DFT results

| compound | space group | case | lab value | method | remark | result |
|---|---|---|---|---|---|---|
| (0001) rhombohedral Ta2Mo3 surface | R-3m, No. 166 | 9.3-Å-thick slab | - | r2SCAN+SOC | - | surface energy 3.66 J/m2 |
| Ni3Ge4 | C2/m | (001) surface, 4.7 Å film | - | HSE06 | - | density of states within about 0.2 eV of the Fermi level 0.483 states/eV per atom |
| (11-20) trigonal InAlSbAs surface | P3m1, No. 156 | 4.3-Å-thick slab | - | PBEsol | - | electron affinity 3.72 eV |
| CaPd4In2 | - | thin (100)-oriented layer, thickness ≈ 12 Å, indices referred to the ordered cell | - | LDA | - | density of states within about 0.2 eV of the Fermi level 0.419 states/eV per atom |
| Hg2GePbP4 | I-4 | - | - | r2SCAN | - | lattice constant a 5.857 Å; lattice constant c 11.50 Å; density 6.776 g/cm³; mean distance to the nearest neighbour 2.436 Å; mean distance from Hg to its 4 nearest neighbours 2.566 Å |
| orthorhombic Sb2S3 | - | As_Sb defect (3-fold site), 1 in every 16 substituted | - | LDA | doubtful: it includes the strain energy of another functional's geometry | substitution energy 0.45 eV |
| tetragonal K3ZnH5 | I4/mcm, No. 140 | - | volume 17.83 Å³/atom (diffraction) | PBEsol | - | volume 16.8 Å³/atom |
| SrZrSbAsO8 | Cm | - | - | TM | - | volume 15.1 Å³/atom |
| (10-10) trigonal Ca2Au6Sb surface | P-3m1, No. 164 | 22.0-Å-thick slab | - | HSE06 | doubtful: it includes the strain energy of another functional's geometry | surface energy 0.80 J/m2 |
| trigonal KNaTeBr6 | P312, No. 149 | Na_i^{×} defect, relative to the pure elements, supercell of 27 atoms | - | r2SCAN | - | formation energy -1.75 eV |
| trigonal SnSiTe3 | P-31m, No. 162 | - | - | rVV10 | - | calculated band gap 0.00 eV |
| hexagonal Nb4InGaB2 | P-6m2, No. 187 | Zn_Ga defect, 1 in every 4 substituted | - | HSE06 | - | substitution energy 0.94 eV |
| HfNbTi3C5 | I4mm | (110) surface, 8.8 Å film | - | HSE12s | - | density of states within about 0.2 eV of the Fermi level 0.167 states/eV per atom |
| (1 1 0) tetragonal WAgCu surface | I4mm, No. 107 | 13.5-Å-thick slab | - | SCAN+rVV10 | - | calculated band gap 0.00 eV |
| trigonal TiSnS4 | P-3m1, No. 164 | Al_Ti defect, x_Al = 12.5% | - | r2SCAN+D3(BJ) | - | lattice constant a 3.553 Å; lattice constant c 23.06 Å; mean distance from the doped site to its 6 nearest neighbours 2.429 Å; change in volume per atom -0.631 % |
| monoclinic Sc3In3Ga2N8 | C2/m, No. 12 | C_N defect (site 5 of 5), 1 in every 24 substituted | - | HSE06 | - | calculated gap between filled and empty levels 1.018 eV; net spin moment of the cell 1 μB; largest spin moment on one atom 0.547 μB |
| Zr2Si | I4/mcm | Sr substituting for Zr, 1 in 16 | - | HSE06 | - | density of states within about 0.4 eV of the Fermi level 0.529 states/eV per atom |
| rhombohedral La4AsTe3 | R-3m, No. 166 | - | - | PBEsol | - | lowest optical phonon at the zone centre (negative if imaginary) 57.87 cm⁻¹ |
| Nb2MoCN2 | P3m1 | Sb substituting for Nb (next to 3 C and 3 N), 1 in 8 | - | r2SCAN-L | - | density of states within about 0.4 eV of the Fermi level 0.129 states/eV per atom |
| (11-20) rhombohedral MgS2 surface | R-3m, No. 166 | 3.9-Å-thick slab | - | r2SCAN | - | calculated smallest direct gap 2.312 eV |
| cubic YB6 | Pm-3m, No. 221 | Gd_Y defect, 1 in every 8 substituted | - | HSE06 | - | substitution energy -0.10 eV |
| monoclinic RhAgP2O8 | C2/m, No. 12 | V_P^{×} defect, relative to the pure elements, supercell of 36 atoms | - | r2SCAN-L | doubtful: it includes the strain energy of another functional's geometry | formation energy 8.70 eV |
| orthorhombic BaCu2Al3 | Cmcm, No. 63 | Au_Cu defect, 1 in every 8 substituted | - | HSE06 | - | density of states within about 0.4 eV of the Fermi level 0.218 states/eV per atom |
| (10-10) trigonal Ti2Co3Ga surface | P-3m1, No. 164 | 10.6-Å-thick slab | - | MACE-MPA-0 (machine-learned potential) | - | surface energy 2.18 J/m2 |